When Ir4Co5Ni (space group P-6m2) is calculated with DFT-PBEsol, the volume is 12.2 Å³ per atom.
When Co4CuSe8 (space group F-43m) is calculated with vdW-DF3-opt1, the volume is 18.0 Å³ per atom.
We ran MACE-MPA-0+D3(BJ) (machine-learned potential) on ScAgHfSe4 (space group Imma) and found that its volume is 24.6 Å³ per atom.
When Pb2ZrO2Se2 (space group #139) is calculated with r²SCAN+SOC, the volume is 20.5 Å³ per atom.
We ran PET-OMAD-S (machine-learned potential) on Cs3NaTe4 (space group #71) ([001] axis strained uniaxially by -1.6%) and found that its volume is 46.2 Å³ per atom.
We ran rev-vdW-DF2 on Al3Ga4N4P3 (space group #44) ([010] axis strained uniaxially by +3%) and found that its volume is 15.0 Å³ per atom.
We ran MACE-MPA-0 (machine-learned potential) on Z-phase NbCrN ([110] axis strained uniaxially by +0.5%) and found that its volume is 11.3 Å³ per atom. Measurements on unstrained NbCrN (P4/nmm) find a volume of 11.36 Å³/atom (diffraction).
When VP2S6 (space group #146) is calculated with rev-vdW-DF2, the volume is 20.7 Å³ per atom.